crystal & space group & system & method & remark & result & observed \\
\hline
PdCu & R$\bar{3}$m & (11$\bar{2}$0) surface, 9.4 Å thick film & HSE & doubtful & density of states within about 0.2 eV of the Fermi energy 0.217 states/eV per atom & - \\
YSc$_2$InN$_4$ & Cmmm & neutral $\mathrm{O_{i}}$, calculated in a cell of 32 atoms & GW (G₀W₀@PBEsol) & - & computed widest gap in the density of states around E$_F$ 1.949 eV; computed HOMO-LUMO gap 1.949 eV & - \\
Sc6Sn2N & Fm-3m & (111) surface, 20.5 Å film & r²SCAN & - & density of states within about 0.2 eV of the Fermi energy 1.125 states/eV per atom & - \\
full-Heusler TiNi$_2$Sn & - & (110) surface, 6.4 Å thick film & r²SCAN & - & WF 4.43 eV & - \\
HfGe2 & Cmcm & (110) surface, 11.0 Å film & r²SCAN & - & mean nearest-neighbour distance 2.622 Å; distance between the top and bottom atomic planes of the slab 9.487 Å; shortest interatomic distance 2.544 Å & - \\
Cd2HgSSe2 & P3m1 & - & r²SCAN & - & hole effective mass m$_h$* harmonically averaged over directions 0.131 m₀ & - \\
IrPt2S6 & C2/m & - & HSE06+D3(BJ) & doubtful: it includes the strain energy of another functional's geometry & formation energy from the elements -0.45 eV atom⁻¹ & - \\
NaLa2NbO6 & R3 & Pb substituting for La (site 2 of 2), 1 in 6 & GGA-PBEsol & - & unit cell dimension a 5.828 Å; c 14.33 Å; mean dopant-site bond length (CN = 6) 2.389 Å; change in cell volume per atom 0.124 % & - \\
Hf2Pt3Pd & P4mm & (110) surface, 9.7 Å film & PET-MAD-S 1.6 (machine-learned potential) & - & surface energy per unit area 1.55 J m⁻² & - \\
LaTaSi$_3$ & - & (11$\bar{2}$0)-oriented film, thickness t ≈ 9 Å (ordered-cell indices), Sn substitution at the outermost Si sites & HSE & - & WF 4.19 eV & - \\
LaPd$_2$Hg$_2$ & Fmmm & - & r²SCAN & - & unit cell dimension a 5.969 Å; length of lattice vector b 5.965 Å; c 12.61 Å; crystal density 11.14 g cm⁻³; mean nearest-neighbour distance 2.813 Å; average bond length from Hg to its 8 closest atoms 2.896 Å & - \\
VMnCoSi & F$\bar{4}$3m & (110) surface, 4.0 Å thick film & GGA-PBEsol & doubtful & surface energy per unit area 2.55 J m⁻² & - \\
Sc$_2$RuCo & Fm$\bar{3}$m & (110) surface, 8.8 Å thick film & HSE12s & - & computed bandgap 0.00 eV & - \\
GaAl$_6$P$_2$As$_5$ & R3m & $\mathrm{Sn_{Al}}$ (site 6 of 6), substitution level 1/18 & r2SCAN+D3(BJ)-ATM & doubtful & net magnetic moment of the simulation cell (spin only) 0.250 μ_B; largest atomic spin magnetic moment 0.042 μ_B & - \\
Pb$_3$Sn$_2$STe$_4$ & R3m & (11$\bar{2}$0) surface, 8.9 Å thick film & DFT-LDA & - & computed minimum direct band gap 1.003 eV & - \\
YPdSn & P31m & - & r²SCAN & - & unit cell dimension a 7.497 Å; c 4.016 Å & - \\
Sr2Ga3Al & P-6m2 & neutral Sr vacancy, 24-atom cell & r²SCAN & - & density of states within about 0.4 eV of the Fermi energy 0.490 states/eV per atom & - \\
Ag12InSn3 & P4/mmm & neutral Sn vacancy (site 1 of 2), 32-atom cell, from the pure elements & MACE-MPA-0 (machine-learned potential) & - & energy of formation 0.77 eV & - \\
ordered Cs$_{0.75}$Rb$_{0.25}$F$_2$ & Immm & - & HSE & - & computed bandgap 0.00 eV & - \\
BaPt$_4$In$_6$ & I$\bar{4}$2m & - & PET-MAD-S 1.6 (machine-learned potential) & - & formation energy from the elements -0.66 eV atom⁻¹ & - \\
D022 VAl3 & I4/mmm & Mn substituting for Al (site 2 of 2), 1 in 27 & GGA-PBEsol & - & density of states within about 0.4 eV of the Fermi energy 0.398 states/eV per atom; spin polarization near E$_F$ 3.14 %; net magnetic moment of the simulation cell (spin only) 3.846 μ_B; largest atomic spin magnetic moment 2.953 μ_B & - \\
AgAlS$_2$ & P3m1 & $\mathrm{Sn_{Al}}$, substitution level 1/9 & WC & - & computed widest gap in the density of states around E$_F$ 1.061 eV; computed HOMO-LUMO gap 0.000 eV & undoped AgAlS2 (I-42d): band gap = 3.13 eV (single crystal, room-temperature gap) \\
Hf7Nb12Mo2W7C21 & P1 & middle pair & GGA-PBEsol & - & density of states within about 0.4 eV of the Fermi energy 0.330 states/eV per atom & - \\
ordered YHfZn$_{1.875}$Cd$_{0.125}$ & I4mm & - & GGA-PBEsol & - & density of states within about 0.4 eV of the Fermi energy 0.723 states/eV per atom & - \\